crystal  space group  case  observed  method  remark  result
α-Na$_{2}$B$_{4}$O$_{7}$  -  -  -  LAK  -  calculated direct band gap 4.97 eV
perovskite KCuF$_{3}$  I4/mcm, tetragonal  -  ordered moment = 0.54 μB (tetragonal D4h^18, for Cu, 4.2 K)  revTPSS  -  μ$_{spin}$(Cu) 0.66 μB
HgTe  F$\bar{4}$3m, cubic  -  volume = 33.85 Å³/atom (diffraction)  optB88-vdW  -  average volume per atom 36 Å³/atom
MAX-phase Ti$_{2}$AlN  -  -  longitudinal speed of sound = 8.7 km/s (polycrystal, ultrasonic pulse echo), transverse speed of sound = 5.1 km/s (polycrystal, ultrasonic pulse echo), Debye temperature = 730 K (polycrystal, from elastic constants, ultrasonic pulse echo)  optB88-vdW  -  longitudinal velocity of sound 8.50 km s⁻¹; transverse elastic wave velocity 5.20 km s⁻¹; Debye temperature T$_{D}$ 723 K
1T-TiSe$_{2}$  P$\bar{3}$m1, trigonal  -  C33 = 39 GPa (trigonal, single crystal, inelastic neutron scattering), C44 = 14.3 GPa (trigonal, single crystal, inelastic neutron scattering), C66 = 39 GPa (trigonal, single crystal, inelastic neutron scattering)  r2SCAN+rVV10  -  C$_{33}$ 39.2 GPa; C$_{44}$ 13.7 GPa; C$_{66}$ 46.3 GPa
rhombohedral CrBr$_{3}$  -  -  highest zone-centre phonon = 278 cm⁻¹ (rhombohedral BiI3 type, single crystal, Raman spectroscopy)  r2SCANh  without LO-TO splitting  highest Γ-point phonon frequency 309 cm-1
C1b MnNiSb  -  -  -  vdW-DF2  -  heat of formation -0.1 eV/atom
marcasite-type RuSb$_{2}$  -  -  formation enthalpy = -50.39 kJ/mol (powder, high-temperature direct synthesis calorimetry)  HSE06+D3  -  heat of formation -0.5 eV/atom
Sr2Nb2O7  Cmc21  on the r2SCAN+D4 structure  -  DFT-r2SCAN  -  high-frequency dielectric constant 4.37
Ni3(BO3)2  Pnnm  on the r2SCAN+U structure  -  DFT-PBEsol  on the structure from r²SCAN+U  high-frequency dielectric constant 7.31
rock-salt EuS  Fm$\bar{3}$m, cubic  -  zone-centre LO phonon = 278 cm⁻¹ (cubic, 2 K, IR measurement)  DFT-PBEsol  the same as without the splitting, since it is a metal in PBEsol  frequency of the highest optical mode at Γ with LO–TO splitting 221 cm-1
MnP-type PtSi  -  -  formation enthalpy = -120 kJ/mol, or -0.62 eV/atom (298.15 K)  MS2  -  heat of formation -0.6 eV/atom
Heusler Mn$_{2}$VAl  -  -  a = 5.897 Å (L2_1 Heusler, polycrystal, 298 K, annealed, X-ray diffraction)  DFT-r2SCAN  -  unit-cell edge length a 6.058 angstrom
Cs$_{2}$AgF$_{4}$  Cmce, orthorhombic  -  Cs2AgF4 (I4/mmm): volume = 21.27 Å³/atom (diffraction)  DFT-r2SCAN  -  average volume per atom 21 Å³/atom
KB3O5  P21/c  -  -  RPBE  -  unit-cell edge length a 9.846 angstrom; unit cell dimension b 6.798 angstrom; length of lattice vector c 21.602 angstrom; ∠(a, c) 93.74 °
C14 TiCr$_{2}$  P6$_{3}$/mmc, hexagonal  -  -  revPBE+D3  -  μ$_{spin}$(Ti) 0.00 μB; μ$_{spin}$(Cr) 0.00 μB
CeCoIn5  P4/mmm  -  -  B3LYP  in its own antiferromagnetic order  net magnetic moment μ 0.0 μ_B/atom
La$_{2}$ZrS$_{5}$  Pnma, orthorhombic  -  volume = 21.71 Å³/atom (100 K, diffraction)  B3LYP  -  average volume per atom 23 Å³/atom
MnSn2  I4/mcm  -  ordered moment = 2.3 μB (tetragonal, for Mn, neutron diffraction)  HSE06+D3  -  μ$_{spin}$(Mn) 3.89 μB
Na$_{3}$WO$_{4}$Cl  P4/nmm, tetragonal  -  volume = 16.83 Å³/atom (293 K, diffraction)  r2SCAN+rVV10  -  average volume per atom 16 Å³/atom
rock-salt MgS  Fm-3m  -  refractive index = 2.271 (B1, at 589 nm)  DFT (LDA)  of the electrons alone, at long wavelengths  optical refractive index 2.36; optical birefringence 0.000
NbI$_{5}$  P$\bar{1}$, triclinic  -  a = 7.591, b = 10.322, c = 6.977 Å (X-ray diffraction, on the paper's own axes)  r2SCAN+rVV10  -  unit-cell edge length a 7.031 angstrom; unit cell dimension b 7.623 angstrom; length of lattice vector c 10.353 angstrom; lattice angle α 108.98 °; ∠(a, c) 90.95 °; interaxial angle gamma 116.28 °
rhombohedral GeTe  -  -  formation enthalpy = -49.5 kJ/mol (powder, 298 K)  HSEsol  -  heat of formation -0.1 eV/atom
YFe$_{3}$  R$\bar{3}$m, rhombohedral  -  a = 5.133, c = 24.6 Å (PuNi3 type)  r2SCANh  -  unit-cell edge length a 5.244 angstrom; length of lattice vector c 24.510 angstrom